DFT results

Compound	Space group	Case	Theory	Remark	Result	experiment
LaRhNiGa2	I-4m2, No. 119	-	r2SCAN	-	cell volume per atom 18 Å3/atom	-
PdAg	Pmmn	-	r2SCAN	-	cell volume per atom 16 Å3/atom	-
Al2Cu	Pmmm	-	BEEF-vdW	doubtful: it relaxed to a cell whose proportions differ from the given one's by over 8%	cell volume per atom 15 Å3/atom	Al2Cu (I4/mcm): volume 14.96 Å³/atom (diffraction)
Co3Al	Fm-3m	-	r2SCAN+SOC	-	DOS within ~0.2 eV of E_F 0.768 states/eV per atom; maximum atom-resolved spin moment 2.022 μB; largest magnitude of the atomic orbital moment μ_L 0.094 μB	-
Ag2CdGeSeTe3	Cm, No. 8	-	HSE06	-	calculated electronic band gap 0.6 eV	-
CrAs2 (chromium diarsenide)	C2/m, No. 12	+4.5% axial strain along [001] at fixed cross-section	PBEsol	without LO-TO splitting	ω_max(Γ) 342 cm⁻¹	-
K3RbBeSb2	R3m	-	r2SCAN	-	electron effective mass 0.28 m_e	-
Mn2Al2SiGe	Imma, No. 74	-	LDA	-	net spin moment 0.6 Bohr magnetons per atom	-
SnMoS2Se2	P-6m2, No. 187	-	HSE06	-	calculated direct gap E_g,dir 1.440 eV; direction-averaged hole mass m_h (harmonic mean) 0.956 m_e	-
MoPt	P-6m2, No. 187	-	HSE06	-	cell volume per atom 15 Å3/atom	-
RbAuO2	Cmcm	-	PBEsol	-	lowest optical phonon frequency at Γ (imaginary shown as negative) 61.51 cm⁻¹; κ_l,avg (300 K) 3.954 W m⁻¹ K⁻¹; average lattice thermal conductivity of the isotopically pure crystal at 300 K 3.961 W m⁻¹ K⁻¹	-
NaLuS2	R-3m	-3% biaxial strain in the (0001) plane	rev-vdW-DF2	-	elastic strain energy 17.07 meV atom⁻¹; half-trace of the in-plane stress tensor (compression negative) -4.204 GPa	-
BiCuSeO	P4/nmm	-1.5% biaxial strain in the (001) plane	r2SCAN	-	cell volume per atom 17 Å3/atom	-
CrCu8	I4/mmm, No. 139	-	MACE-MPA-0 (machine-learned potential)	-	isotropic shear modulus μ (Hill approximation) 41.55 GPa; modulus of elasticity (Hill average) 112.4 GPa; second-order elastic constant C11 206.1 GPa; second-order elastic constant C12 62.70 GPa; second-order elastic constant C13 117.2 GPa; second-order elastic constant C33 140.1 GPa	-
BaTiAs2	P63/mmc, No. 194	-	PBEsol	-	DOS within ~0.2 eV of E_F 0.287 states/eV per atom	-
GaAlB2Sb4	Amm2	-	r2SCAN	-	ΔE_f 0.2 eV per atom	-
Sr2Pd3In	R-3m	-	optB88-vdW	without LO-TO splitting	ω_max(Γ) 201 cm⁻¹	-
Ir2Si3	P-3m1	-	HSE06	without LO-TO splitting	ω_max(Γ) 363 cm⁻¹	-
Ca3MnCuO5	Imm2, No. 44	-	MS1	-	DOS within ~0.4 eV of E_F 0.077 states/eV per atom; spin polarisation in the vicinity of the Fermi level -87.21 %; maximum atom-resolved spin moment 3.094 μB	-
MnIrCu2	I4/mmm	-	PBEsol	without LO-TO splitting	ω_max(Γ) 255 cm⁻¹	-
BaSrBiF	P4/nmm, No. 129	-	LDA	-	ΔE_f -2.0 eV per atom	-
SiGe4C	P3m1, No. 156	at a pressure of 4.5 GPa	LDA	-	DOS within ~0.2 eV of E_F 0.088 states/eV per atom	-
MgRuO4F	C2/m, No. 12	-	HSE06	-	maximum atom-resolved spin moment 0.428 μB	-
CdHgZnTe3	P3m1, No. 156	-	HSE06	-	calculated electronic band gap 1.0 eV	-